Computed values

Crystal & Space group & Method & Result & experimental value \\
\hline
hexagonal FeV$_3$O$_9$ & P6$_3$/m & r2SCAN+U & site magnetic moment (max.) 4.02 μB; μ_0M_s 0.00 T; lowest energy among non-FM spin configurations, referenced to FM -1 meV per magnetic atom & - \\
hexagonal NaPtSb & P6$_3$/mmc & r2SCAN+rVV10 & volume 19.1 A^3/atom & - \\
monoclinic CH$_5$PO & P2$_1$/m & r2SCAN+D4 & magnetic moment 0.00 μB/atom & - \\
cubic rubidium trifluorocadmate & Pm$\bar{3}$m & PBE0 & volume 17.5 A^3/atom & - \\
orthorhombic Lu$_2$TeO$_6$ (lutetium tellurate) & P2$_1$2$_1$2$_1$ & r2SCAN & crystallographic density D$_x$ 8.38 g cm⁻³; energy relative to competing phases -83 meV/atom; E$_{coh}$ per atom 5.86 eV/atom & - \\
hexagonal HfMn$_6$Sn$_6$ & P6/mmm & r2SCAN & site magnetic moment (max.) 3.59 μB; μ_0M_s 0.00 T; absolute spin polarisation at the Fermi level 0.0 %; lowest energy among non-FM spin configurations, referenced to FM -30 meV per magnetic atom & ordered moment 2.18 μB (powder, for Mn, 2 K, neutron diffraction) \\
tetragonal K$_2$MgSbI & P4/nmm & optB86b-vdW & formation energy -0.98 eV/atom & - \\
hexagonal KCaLaF$_6$ & P$\bar{6}$ & r2SCAN & volume 14.3 A^3/atom & - \\
monoclinic Si$_3$TeO$_8$ & C2 & r2SCAN & volume 15.3 A^3/atom & - \\
PtSnTe & P213 & PBE & calculated energy band gap 0.00 eV & - \\
trigonal NiRe$_2$O$_8$ (nickel(II) perrhenate) & P$\bar{3}$m1 & PBE+U+D3, of the electrons alone & n 1.755; linear birefringence 0.064 & - \\
A-type yttrium sesquioxide & P$\bar{3}$m1 & r2SCAN+rVV10 & magnetic moment 0.00 μB/atom & - \\
orthorhombic dicalcium germanide & - & r2SCAN & formation energy -0.72 eV/atom & - \\
tetragonal La$_2$Co$_2$O$_3$Se$_2$ & I4/mmm & r2SCAN & crystallographic density D$_x$ 6.56 g cm⁻³ & - \\
Mg3MnTe4 & P-4m2 & r2SCAN+rVV10 & G 13 GPa; Young modulus 35 GPa & - \\
NdRuSi & P4/nmm & r2SCAN & bulk modulus 85 GPa & - \\